## CsInSe2 (space group C2/c)
DFT-PBEsol results
V/N: 37 Å3/atom

## La2Ni2Ga (space group Immm)
DFT (r2SCAN) results
minimum optical phonon frequency ω_min at the Γ point (imaginary modes negative): 74.33 cm-1

## TaNi2In (space group Fm-3m)
MACE-MPA-0 (machine-learned potential) results
polycrystalline P-wave velocity: 4.630 km/s
vt (polycrystal): 2.205 km/s
θD from elastic constants: 301.0 K

## Cu2CrGaO4 (space group C2/m)
DFT (r2SCAN) results
magnetization M: 0.0 μB/atom

## Ga2AlNP2 (space group I-4m2), -2.4% equibiaxial strain in (001)
DFT (r2SCAN) results
cell length a: 3.561 Å
c-axis lattice parameter: 15.71 Å
mass per unit volume: 4.041 g cm⁻³
average nearest-neighbor distance ⟨dNN⟩: 2.175 Å
minimum distance from N to its nearest neighbors: 2.052 Å
d_max from N to its first coordination shell: 2.052 Å

## Mg2Zn2S3Te (space group Amm2), -3.6% uniaxial strain along [010]
hybrid DFT (HSE06) results
computed bandgap energy: 2.0 eV

## zinc-blende GaSb (space group F-43m), under an applied pressure of 4 GPa
PET-OMAD-S (machine-learned potential) results
V/N: 27 Å3/atom

## Nb2Tl (space group I4/mmm)
DFT-PBEsol results
minimum optical phonon frequency ω_min at the Γ point (imaginary modes negative): 128.3 cm-1

## NaN3 (space group I4/mcm)
DFT (LDA) results
remark: doubtful: it includes the strain energy of another functional's geometry
formation enthalpy: -0.3 eV atom⁻¹
measured: NaN3 (R-3m): formation enthalpy = 21.3 kJ/mol, or 0.0552 eV/atom (298 K)

## AgAu2PS4 (space group I-42m)
AM05+SOC results
remark: doubtful: the gap is so narrow that the bands may be crossed or inverted
computed bandgap energy: 0.1 eV

## Be3CdZn3Te7 (space group R3m)
DFT-PBEsol results
V/N: 26 Å3/atom

## AgAl2O3Cl (space group Cm)
DFT (r2SCAN) results
remark: without LO-TO splitting
top zone-centre optical mode: 888 cm-1

## KPF6 (space group R-3)
DFT-PBEsol results
V/N: 14 Å3/atom
measured: KPF6 (Pa-3): volume = 14.32 Å³/atom (diffraction)

## Zr3S3Se2Te (space group Cm), -0.75% biaxial strain in the (001) plane
r²SCAN+D3(BJ)-ATM results
V/N: 25 Å3/atom

## Zn2OCl2 (space group P-3m1)
rVV10 results
bulk elastic modulus: 45 GPa

## BaCo2Sn2 (space group I4/mmm), with the lattice vectors of BaIr2Sn2
r²SCAN+rVV10 results
density of electronic states g(E) within roughly 0.2 eV on either side of the Fermi level: 0.742 states/eV per atom
spin polarisation in the vicinity of the Fermi level: -25.37 %
maximum atom-resolved spin moment: 1.660 μB

## Y3GaO6 (space group Cmc21), under an applied pressure of 4 GPa
hybrid DFT (HSE06) results
computed direct gap Eg,dir: 5.718 eV
measured: Y3GaO6 (Cmc21) at ambient pressure: band gap = 5.49 eV (powder, UV-visible absorption)

## H2InI3Br2 (space group P1)
r²SCAN+D4 results
average electron effective mass: 0.91 m_0

## Al5As4Sb (space group I-4m2)
PET-OMat-S+D3(BJ) (machine-learned potential) results
V/N: 24 Å3/atom

## LaRuP (space group P4/nmm)
GAM results
density of electronic states g(E) within roughly 0.2 eV on either side of the Fermi level: 0.399 states/eV per atom

## La2CoGaSb (space group P4/mmm)
r²SCAN+rVV10 results
formation enthalpy: -0.7 eV atom⁻¹

## CuBS2 (space group I-42d), +1% biaxial strain in the (110) plane
hybrid DFT (HSE06) results
computed direct gap Eg,dir: 2.851 eV
measured: unstrained CuBS2 (I-42d): band gap = 3.61 eV (powder, UV-Vis diffuse reflectance)

## CaMgSbCl (space group R-3m)
PET-OMAD-S+D3(BJ) (machine-learned potential) results
second-order elastic constant C44: 32.65 GPa
Hill-averaged Poisson ratio: 0.273

## rock-salt GaTe (space group Fm-3m), -2% uniaxial strain along [111]
hybrid DFT (HSE06) results
V/N: 25 Å3/atom
measured: unstrained GaTe (C2/m): volume = 29.94 Å³/atom (diffraction)